Simulation summary

With HSE, we obtain for ordered Mg0.25Cd0.75S0.5Se0.5 (Fmm2) a calculated largest Eg near the Fermi energy of 2.217 eV and a calculated E_gap (HOMO-LUMO) of 2.217 eV.

Calculations on MoSc2MgO6 (R3) with r²SCAN yield a calculated largest Eg near the Fermi energy of 2.627 eV and a calculated E_gap (HOMO-LUMO) of 0.000 eV.

Experimentally, undoped GeO2 (rutile, P42/mnm) has a band gap of 4.68 eV (10 K, optical absorption). With CAM-B3LYP, we obtain for nickel on the germanium site (Ni_Ge) in cristobalite-type GeO2 (P41212) (1 in 8) a calculated largest Eg near the Fermi energy of 4.762 eV, a calculated E_gap (HOMO-LUMO) of 4.762 eV, a total magnetization of the cell of 4 μB and a maximum atom-resolved spin moment of 2.227 μB.

With OFR2, we obtain for a neutral tellurium-site vacancy (V_Te) (next to 1 Sc, 3 Tl and 2 Y) in Tl2ScYTe4 (P2/m) (32-atom cell) a calculated largest Eg near the Fermi energy of 0.686 eV and a calculated E_gap (HOMO-LUMO) of 0.309 eV.